Simulation summary

When Cs2Hg6S7 [P42nm] is calculated with AM05, the calculated direct gap Eg^dir is 0.64 eV. In the lab, Cs2Hg6S7 (P42nm) shows a band gap of 1.63 eV (tetragonal).
When Tl4Nb2S11 [P-1] is calculated with HSEsol, the calculated direct gap Eg^dir is 1.91 eV.
When LiV3O8 [P21/m] is calculated with vdW-DF2, the calculated direct gap Eg^dir is 1.77 eV.
When CsTa3O6(SeO3)2 [P-3m1] (using the r²SCAN-relaxed structure) is calculated with an optimally tuned hybrid with spin-orbit coupling, the calculated direct gap Eg^dir is 4.85 eV.
We ran an optimally tuned hybrid with spin-orbit coupling on Li(H2SeO3)(HSeO3) (lithium trihydrogen selenite) [Pc] (using the r²SCAN-relaxed structure) and found that its calculated direct gap Eg^dir is 7.34 eV. Measurements on Li(H2SeO3)(HSeO3) (Pc) find an optical gap of 4.9 eV (single crystal, 293 K, optical absorption edge).
We ran LC-ωPBE on Ba2ZrS4 [I4/mmm] (after r2SCAN+rVV10 structural relaxation) and found that its calculated direct gap Eg^dir is 6.08 eV.
We ran HSEsol on EuZn2P2 [P-3m1] and found that its calculated direct gap Eg^dir is 1.19 eV.
We ran an optimally tuned hybrid with spin-orbit coupling on tetragonal zinc phosphide (using the r²SCAN-relaxed structure) and found that its calculated direct gap Eg^dir is 1.18 eV. When Zn3P2 (P42/nmc) is measured, the band gap is 1.5 eV (300 K, direct).
We ran r2SCANh on Tl2SnS3 [C2/m] (after r2SCAN+rVV10 structural relaxation) and found that its calculated direct gap Eg^dir is 1.60 eV. In the lab, Tl2SnS3 (C2/m) shows a band gap of 1.44 eV (monoclinic).
When Na2CdSnS4 [C2] is calculated with DFT-HSE06, the calculated direct gap Eg^dir is 3.07 eV.
When HgIn2Te4 [I-42m] (on the r2SCAN+rVV10 structure) is calculated with r2SCANh, the calculated direct gap Eg^dir is 1.33 eV. As measured, HgIn2Te4 (I-42m) has a band gap of 0.9 eV (defect stannite, single crystal, 300 K, direct, E perpendicular to c, electroreflectance).
We ran LAK on AgBiP2S6 [P-1] (after r2SCAN+rVV10 structural relaxation) and found that its calculated direct gap Eg^dir is 1.83 eV. Measurements on it find a band gap of 1.7 eV (powder, 295 K, diffuse reflectance).
When Rb3Nb2AsSe11 [Cc] (after r2SCAN+rVV10 structural relaxation) is calculated with HISS, the calculated direct gap Eg^dir is 2.32 eV.
We ran HSE06+D3 on half-Heusler YNiSb and found that its calculated direct gap Eg^dir is 1.61 eV.
We ran HSE06 with spin-orbit coupling on B3 magnesium sulfide (using the r²SCAN-relaxed structure) and found that its calculated direct gap Eg^dir is 4.50 eV.
When Ba2CuTeO6 [C2/m] (using the r²SCAN-relaxed structure) is calculated with DFT-HSE06, the calculated direct gap Eg^dir is 3.54 eV.
When paraelectric rubidium dihydrogen phosphate [I-42d] is calculated with r2SCAN0, the calculated direct gap Eg^dir is 8.46 eV.
When BaTm2ZnO5 [Pnma] is calculated with DFT (LDA) (remark: 4f levels left out), the calculated direct gap Eg^dir is 3.13 eV.
We ran r2SCAN0 on NaBH4 (sodium borohydride) [P42/nmc] and found that its calculated direct gap Eg^dir is 8.71 eV.
When LiCu3TiS4 [P-43m] (using the r²SCAN-relaxed structure) is calculated with r2SCAN0, the calculated direct gap Eg^dir is 3.90 eV.
When PbCl2-type stannous chloride (after r2SCAN+rVV10 structural relaxation) is calculated with G0W0 from r2SCAN, the calculated direct gap Eg^dir is 5.01 eV. Experiment gives it a band gap of 3.9 eV.
When HgCl [I4/mmm] (on the r2SCAN+rVV10 structure) is calculated with B3LYP, the calculated direct gap Eg^dir is 4.21 eV.
We ran r2SCANh on α-zirconium tungstate and found that its calculated direct gap Eg^dir is 5.12 eV. In the lab, it shows a band gap of 4.0 eV.
When alpha-cesium chloride [Pm-3m] is calculated with B3LYP, the calculated direct gap Eg^dir is 6.47 eV. Measurements on CsCl (Pm-3m) find a band gap of 8.3 eV (CsCl type, mostly low-temperature values).